Computed values

compound  space group  case  functional  remark  result  experiment
HfSe$_2$TaTe$_2$  -  nanosheet  WC  -  density of states within about 0.2 eV of the Fermi level 0.454 states/eV per atom  -
high quartz (silicon(IV) oxide)  -  +1.5% biaxial strain in the (11-20) plane  PET-OMAD-S (machine-learned potential)  -  volume 14.1 Å³/atom  unstrained SiO2 (P6222): volume = 13.23 Å³/atom (diffraction)
NbAs  I41md  -  PET-OMAD-S (machine-learned potential)  -  shear modulus (Hill average) 74.95 GPa; Young's modulus (Hill average) 193.7 GPa; elastic constant C11 241.5 GPa; elastic constant C12 147.6 GPa; elastic constant C13 111.0 GPa; elastic constant C33 195.4 GPa  -
hexagonal-diamond germanium  -  -1.6% biaxial strain in the (10-10) plane  DFT-LDA  -  energy relative to the unstrained cell 5.948 meV/atom; mean in-plane stress, positive in tension -2.628 GPa  -
monoclinic Ge$_2$NiPd  P2$_1$/c, No. 14  +3% biaxial strain in the (001) plane, other dimensions held  DFT (PBE)  -  mean distance to the nearest neighbour 2.470 Å; shortest distance from Ni to its first shell of neighbours 2.435 Å; longest distance from Ni to its first shell of neighbours 3.029 Å  -
trigonal BiGaGe$_2$Te$_5$  P3m1, No. 156  -4.5% biaxial strain in the (0001) plane  DFT-LDA  -  energy relative to the unstrained cell 29.75 meV/atom; mean in-plane stress, positive in tension -4.292 GPa  -
normal spinel magnesium orthostannate  Fd$\bar{3}$m, No. 227  -  DFT (PBE)  without LO-TO splitting  highest zone-center phonon 677 cm-1  -
K4SnO4  P-1  -0.5% biaxial strain in the (001) plane  DFT (PBEsol)  -  longest distance from Sn to its first shell of neighbours 1.991 Å; strain normal to the (001) plane 0.535 %  -
trigonal Mg$_3$S$_2$Se  P3m1, No. 156  -  DFT (r2SCAN)  -  density 2.507 g/cm³; mean distance to the nearest neighbour 2.469 Å; lattice constant a 4.069 Å; lattice constant c 9.980 Å; mean distance from the Mg site to its 4 nearest neighbours 2.493 Å  -
hexagonal CInV$_2$  P6$_3$/mmc, No. 194  +1.5% biaxial strain in the (0001) plane  DFT (r2SCAN)  -  volume 13.5 Å³/atom  -
cubic perovskite barium zirconium oxide  -  +4.5% biaxial strain in the (001) plane  MACE-MPA-0 (machine-learned potential)  -  energy relative to the unstrained cell 53.63 meV/atom; mean in-plane stress, positive in tension 11.30 GPa  -
tetragonal AsBaNi$_2$P  I4mm, No. 107  +1% biaxial strain in the (001) plane  DFT (PBEsol)  -  energy relative to the unstrained cell 0.946 meV/atom; mean in-plane stress, positive in tension 0.944 GPa  -
cubic In$_3$Te$_4$  Fd$\bar{3}$m, No. 227  -  PET-MAD-S 1.6 (machine-learned potential)  -  volume 34.4 Å³/atom  -
trigonal AlCuRh  P3m1, No. 156  -  MACE-MPA-0 (machine-learned potential)  -  bulk modulus 137 GPa  -
trigonal AlGaInSb$_3$  P3m1, No. 156  -  DFT (PBE)  -  lowest optical phonon at the zone centre (negative if imaginary) 35.48 cm⁻¹  -
Cs2CuScCl6  P-3m1  -  DFT (PBE)  -  formation energy -2.00 eV/atom  -
cubic CaHf$_2$O$_6$Sr  Fm$\bar{3}$m, No. 225  -  DFT (PBEsol)  -  density 7.102 g/cm³; mean distance to the nearest neighbour 2.209 Å; lattice constant a 8.159 Å; mean distance from the Hf site to its 6 nearest neighbours 2.040 Å  -
Nb5N6  P63/mcm  -2.4% biaxial strain in the (10-10) plane  DFT (PBE)  -  volume 10.8 Å³/atom  unstrained Nb5N6 (P63/mcm): volume = 11.02 Å³/atom (diffraction)
hR3-calcium disilicide  -  +1.2% biaxial strain in the (0001) plane  PET-OMat-S (machine-learned potential)  -  energy relative to the unstrained cell 3.118 meV/atom; mean in-plane stress, positive in tension 1.774 GPa  -
PdTiGe  P4/nmm  -  DFT (PBE)  -  density of states within about 0.2 eV of the Fermi level 0.839 states/eV per atom; Drude plasma energy (mean over directions) 5.773 eV; Drude plasma energy (in the basal plane) 6.717 eV; Drude plasma energy (along c) 3.120 eV; resistivity times mean free path, ρλ (mean over directions) 7.865 10⁻¹⁶ Ω m²; resistivity times mean free path, ρλ (in the basal plane) 5.836 10⁻¹⁶ Ω m²  -
Y3TiO6  P-62m  -  MACE-MPA-0 (machine-learned potential)  -  elastic constant C44 24.41 GPa; Poisson's ratio (Hill average) 0.370; longitudinal speed of sound in a polycrystal 5.555 km/s; transverse speed of sound in a polycrystal 2.520 km/s; elastic Debye temperature 325.1 K  -
WMoSe2Te2  -  sheet  DFT (PBE)  doubtful  work function 4.26 eV  -
FeAlBi₂O₆  No. 146  uniaxially strained by +3% along [0001], zero transverse strain  DFT (PBEsol)  not the ground state  mean distance to the nearest neighbour 1.992 Å; shortest distance from Bi to its first shell of neighbours 2.278 Å; longest distance from Bi to its first shell of neighbours 2.500 Å  -
orthorhombic AuNaSe  Cmme, No. 67  on the lattice of InAuSe  rev-vdW-DF2  -  calculated band gap 0.56 eV  -